Computed values

Compound & Space group & Case & Theory & Remark & Result & experiment \\
\hline
W$_{2}$ZnCdO$_{8}$ & P2 & neutral V$_{\mathrm{O}}$ center (site 1 of 4), 24-atom supercell, referenced to the pure elements & vdW-DF-cx & doubtful: it includes the strain energy of another functional's geometry & formation energy E$_{f}$ 4.3 eV & - \\
Al$_{3}$Ga$_{2}$Sb$_{5}$ & Imm2 & - & PET-MAD-S 1.6 (machine-learned potential) & - & ΔH$_{f}$ -0.3 eV/atom & - \\
L10 FePt & P4/mmm & (110) surface, 11.4 Å film & PET-OMat-S (machine-learned potential) & - & surface formation energy 2.2 J m-2 & - \\
KNaHCl & I$\bar{4}$m2 & - & PBE & - & ΔH$_{f}$ -1.1 eV/atom & - \\
BiNaSSe(11$\bar{2}$0) & R3m & 8.3 Å thick film & PBE & - & calculated VBM–CBM gap 1.7 eV & - \\
ZnMg$_{3}$O$_{4}$ & Pm$\bar{3}$m & - & PBEsol & - & ΔH$_{f}$ -2.5 eV/atom & - \\
MoW3S8 & R3m & sheet, 2 layers & r²SCAN+D3(BJ) & doubtful & ionization potential (IP) 5.5 eV & - \\
Ge$_{4}$Si(100) & C2/m & H-terminated 11.6 Å slab & WC & - & calculated VBM–CBM gap 0.8 eV & bulk Ge0.8Si0.2 (alloy, Fd-3m): band gap 0.86 eV (single crystal) \\
Sc$_{5}$YN$_{6}$(010) & Cmmm & 13.6 Å thick film & r²SCAN & - & mean NN distance 2.228 angstrom; film thickness measured between the outermost atomic centers 11.55 angstrom; minimum atomic pair distance r$_{min}$ 2.185 angstrom & - \\
Ge$_{2}$SSe & Pmc2$_{1}$ & nanosheet, layer count 1 & HSE06@PBE & - & calculated E$_{g}$^dir 1.891 eV & bulk Ge2SSe (alloy, Pnma): smallest direct gap 1.38 eV (polarised absorption and photoreflectance) \\
ScYN$_{2}$ & P4/mmm & - & PET-MAD-S 1.6 (machine-learned potential) & - & bulk elastic modulus 162 GPa & - \\
Si$_{2}$CGe & R3m & P$_{\mathrm{C}}$ center, 1 out of 7 & PBE & - & unit-cell parameter a 3.568 angstrom; average of the 4 shortest interatomic distances from the doping site 2.409 angstrom & - \\
RuWO$_{4}$ & P$\bar{4}$2$_{1}$m & - & PBEsol & - & unit-cell parameter a 4.759 angstrom; unit-cell edge length c 5.669 angstrom & - \\
TaScN$_{2}$O & Cmmm & - & MACE-MPA-0+D3(BJ) (machine-learned potential) & - & ΔH$_{f}$ -2.0 eV/atom & - \\
Sc$_{2}$Sr$_{2}$CAs$_{2}$ & P$\bar{6}$m2 & - & r²SCAN & - & D(E) averaged from about 0.4 eV below to about 0.4 eV above E$_{F}$ 0.354 states/eV per atom & - \\
anatase iridium oxide(110) & - & 5.5 Å thick film & PBEsol & - & surface formation energy 1.7 J m-2 & - \\